{"formula": "orthorhombic mercury(II) chloride", "sg": "Pnma", "xc": "r2SCAN+rVV10", "volume [A^3/atom]": 26.4, "measured": "volume = 27.37 Å³/atom (diffraction)"}